Simulation summary

rock-salt ScN in Fm-3m
functional: DFT (LDA)
average volume per atom: 10.9 Å³/atom
experimental value: volume = 11.39 Å³/atom (diffraction)

cubic MgCNi3 in Pm-3m, uniaxial strain ε = -1.6% along [001]
functional: MACE-MPA-0 (machine-learned potential)
average volume per atom: 11.0 Å³/atom

rhombohedral InGa6Sb7 in R3m
functional: DFT (r2SCAN)
average volume per atom: 29.8 Å³/atom

orthorhombic Co7Cu3 in Amm2, uniaxial strain ε = +1% along [010]
functional: DFT-PBEsol
average volume per atom: 10.7 Å³/atom

delafossite PdCoO2 in R-3m
functional: PET-OMat-S (machine-learned potential)
average volume per atom: 10.5 Å³/atom

rhombohedral Ca2F3Cl in R3m
functional: PET-MAD-S 1.6 (machine-learned potential)
average volume per atom: 16.8 Å³/atom

MnFe3 in P-6m2
functional: DFT-PBE
average volume per atom: 10.3 Å³/atom

tetragonal ZrTiO4 in P-4m2
functional: PET-MAD-S 1.6 (machine-learned potential)
average volume per atom: 10.6 Å³/atom